DFT results

At the r2SCAN meta-GGA level, Cd2OsO6 (P4_2/mnm) shows a formation energy from the elements of -1.05 eV atom⁻¹. At the the study of a defect in HSE06 (with r²SCAN's lattice and size correction) level, Sb on Te's site in Na2BaTe2 (P-3m1) shows a donor ionisation energy EC − ED calculated with HSE06 of 2.75 eV, a defect acceptor charge transition level (CTL) relative to EV from the HSE06 hybrid functional of 1.22 eV and a HSE06 energy separation between the deepest defect level and the nearest band edge of 1.22 eV. At the a hybrid's calculation of manganese's light (HSE06 ΔSCF on r²SCAN+U's structure, scaled to measurement) level, Cs3ZnCl5 (I4/mcm) shows a luminescence energy of divalent manganese of 2.25 eV. At the r2SCAN meta-GGA level, Ta8Au3C4 (P-3m1) shows a compression modulus of 235 GPa. In experiments on Lu2S3 (R-3c), the band gap is 3.2 eV. At the GW (G₀W₀@r²SCAN) level, Lu2S3 (R-3c) shows a computed band-gap energy of 4.07 eV. According to r2SCAN meta-GGA, NbV3C2 (Imma) has a net magnetic moment μ of 0.00 μB/atom. At the r2SCAN meta-GGA level, Zn5Ga16Sn3SbAs23 (P1) shows a formation energy from the elements of -0.32 eV atom⁻¹. According to r²SCAN+rVV10, the (1-22) surface of Y6Mg3O2N2Se6F2 (P-1) has a surface energy σ of 0.76 J/m². In the lab, BaS (Fm-3m) shows a band gap of 3.81 eV (an indirect gap, at an unstated temperature). At the HSE06 hybrid DFT level, B1 barium sulfide shows a computed band-gap energy of 3.13 eV. At the LDA against the same mixture relaxed again level, LiYMg6 (P-43m) (compare: mixture) shows a LDA decomposition energy (compound minus competing-phase mixture) of 53 meV per atom. According to r2SCAN meta-GGA, Rb2BeSiS4 (C2/c) has a formation energy from the elements of -1.25 eV atom⁻¹. According to r2SCAN meta-GGA, the (021) surface of Ni6SnSb (Pmm2) (NM calculation) has a surface energy σ of 1.51 J/m². According to r²SCAN+rVV10, HgCd3Zn2Te2Se4 (Pm) has a density of 6.07 g/cm³ and an E_coh of 2.59 eV atom⁻¹. According to r2SCAN meta-GGA, Hf3Ta2Si3 (P63/mcm) has an average vacancy-set energy of 2.57 eV. At the r²SCAN+U level, CoVO3 (P-1) shows a cell volume per atom of 10.1 Å3/atom. At the r2SCAN meta-GGA level, NaZr8TaC8Sb2 (R-3m) shows a density of 7.06 g/cm³, an energy above the convex hull of competing phases of 27 meV per atom, an E_coh of 6.92 eV atom⁻¹ and a DOS(EF) of 0.28 per eV per atom. At the HSE06 hybrid DFT level, barium pyroarsenate (Ba2As2O7) (P-1) shows a computed band-gap energy of 5.60 eV. According to r2SCAN meta-GGA, Nb2Mn2FeAl (Cmcm) has a net magnetic moment μ of 0.00 μB/atom. According to HSE06 hybrid DFT, Ga2Cr(BO3)3 (C2/c) (remark: the magnetic order is undecided) has a maximum local magnetic moment of 2.50 μB, a magnetization of 0.27 T and an E(lowest non-FM order) − E(FM) of 0.0 meV per magnetic atom. According to r2SCAN meta-GGA, Ba4Au2Sc2HfO8 (I4/mmm) has a formation energy from the elements of -3.02 eV atom⁻¹. According to r²SCAN+rVV10, the (15-1) surface of Cs2AgH2I2F3 (C2) has a surface energy σ of 0.20 J/m². At the r2SCAN meta-GGA level, the (01-12) surface of NiCuSn2 (P-3m1) (no spin) shows a surface energy σ of 1.21 J/m². According to r2SCAN meta-GGA, Ag11ScRuO4(PO4)3 (P1) has a density of 6.20 g/cm³, an energy above the convex hull of competing phases of 109 meV per atom and an E_coh of 4.29 eV atom⁻¹. In the lab, ZnTe (F-43m) shows a formation enthalpy of -119 kJ/mol, or -0.618 eV per atom (at 298 K). At the HSE06+D3 level, zinc-blende ZnTe shows a formation energy from the elements of -0.53 eV atom⁻¹.